DFT results

| crystal | symmetry | method | volume [Å³ per atom] | measured |
|---|---|---|---|---|
| ordered Mg<sub>0.6</sub>Hg<sub>0.4</sub>Se | Imm2, #44 | r²SCAN | 27.5 | - |
| LaCuOSe | P4/nmm | r²SCAN | 18.1 | volume 18.19 Å³/atom (diffraction) |
| Dy<sub>6</sub>IrO<sub>12</sub> | R-3, #148 | r²SCAN | 13.4 | - |
| half-Heusler LiAlSi | - | r²SCAN | 17.3 | volume 17.38 Å³/atom (diffraction) |
| NbFeB | P-62m, #189 | r²SCAN | 11.1 | volume 11.22 Å³/atom (diffraction) |
| Ti<sub>5</sub>Si<sub>2</sub>N<sub>3</sub> | R-3m, #166 | r²SCAN | 11.7 | - |
| In<sub>2</sub>GeS | P-4m2, #115 | r2SCAN+rVV10 | 27.4 | - |
| Na<sub>2</sub>Ni<sub>7</sub>O<sub>14</sub> | P-1, #2 | r2SCAN+U | 11.6 | - |
| ordered In<sub>0.5</sub>Al<sub>0.5</sub>S | P3m1, #156 | vdW-DF-cx | 26.0 | - |
| defect chalcopyrite ZnGa<sub>2</sub>Te<sub>4</sub> | - | r2SCAN+rVV10 | 30.1 | - |
| CaGeF<sub>6</sub> | Fm-3m, #225 | r²SCAN | 16.5 | - |
| La5As4S | I4/m | r²SCAN | 28.9 | - |
| orthorhombic perovskite BaCeO<sub>3</sub> | Pnma, #62 | HSE | 16.9 | volume 17.02 Å³/atom (298 K, diffraction) |
| YPt<sub>2</sub>Au<sub>3</sub> | P6/mmm, #191 | r²SCAN | 19.3 | - |
| Ca<sub>3</sub>Ni<sub>2</sub>Sn<sub>7</sub> | Cmmm, #65 | GGA-PBEsol | 23.6 | - |
| W<sub>2</sub>Mo<sub>3</sub>Si<sub>3</sub> | Ibam, #72 | r²SCAN | 14.2 | - |
| C15b CaMgNi<sub>4</sub> | - | revTPSS | 13.7 | - |
| Γ-Fe<sub>4</sub>Zn<sub>9</sub> | - | r²SCAN | 13.5 | - |
| SrCa<sub>3</sub>Ni | Pnma, #62 | r²SCAN | 37.4 | - |
| KZnScTe<sub>3</sub> | Cmcm, #63 | r2SCAN+rVV10 | 30.4 | - |
| Ra<sub>4</sub>ZrTi<sub>3</sub>O<sub>12</sub> | I4mm, #107 | HSE | 14.0 | - |
| Zr2Se2S | C2/m | r²SCAN | 22.2 | - |
| Cu<sub>2</sub>Mn<sub>3</sub>TiS<sub>8</sub> | R-3m, #166 | r²SCAN | 17.5 | - |
| hexagonal YGaO<sub>3</sub> | P6<sub>3</sub>cm, #185 | r²SCAN | 12.3 | - |
| Sr2NbN3 | C2/c | r2SCAN+rVV10 | 17.5 | - |
| CaZrN<sub>2</sub> | R-3m, #166 | r2SCANh | 13.2 | - |
| MnFe<sub>4</sub>Si<sub>3</sub> | Im-3m, #229 | r²SCAN | 10.4 | - |
| InGeS | R-3m, #166 | vdW-DF3-opt2 | 25.6 | - |
| YCu<sub>2</sub>Sn<sub>2</sub> | P4/nmm, #129 | r²SCAN | 20.3 | - |
| SrPt<sub>6</sub>P<sub>2</sub> | Pa-3, #205 | r²SCAN | 17.2 | volume 16.90 Å³/atom (296 K, diffraction) |
| Zn<sub>2</sub>CoSiO<sub>5</sub> | C2/m, #12 | r2SCAN+U | 11.7 | - |
| La<sub>3</sub>Sc<sub>5</sub>O<sub>12</sub> | Ia-3d, #230 | HSE06+D3 | 13.8 | - |